Computed values

| crystal | symmetry | case | functional | remark | calculated electronic band gap [eV] | experiment |
|---|---|---|---|---|---|---|
| Ta4InGa | C2/m | +1% biaxial strain in the (001) plane | r²SCAN | - | 0.00 | - |
| monoclinic HgS2Te3Zn4 | Cm, monoclinic | biaxially strained by -2.25% in the (001) plane, cell otherwise fixed | HSE | - | 1.59 | - |
| trigonal Se5SnTe3W3 | P3m1, trigonal | at the lattice parameters of VW3Se5Te3 | HSE12 | - | 0.00 | - |
| Ge2SSe | Pmc21 | - | DFT-LDA | doubtful: it relaxed to a cell whose proportions differ from the given one's by over 8% | 0.54 | Ge2SSe (alloy, Pnma): band gap = 1.38 eV (polarised absorption and photoreflectance) |
| monoclinic C6H8As2 | P2_1/c, monoclinic | at 4 GPa | HSE06+D3(BJ) | - | 1.51 | - |
| tetragonal Pb3CdSe4 (lead cadmium selenide) | P4/mmm, tetragonal | +2% biaxial strain parallel to (100) | r2SCAN-L | - | 0.19 | - |
| Pt2Al3 | P-3m1 | -1% uniaxial strain along [11-20] | HSE12s | - | 0.00 | - |
| CaCoZn3 | Pm-3m | - | PBEsol+DMFT | - | 0.00 | - |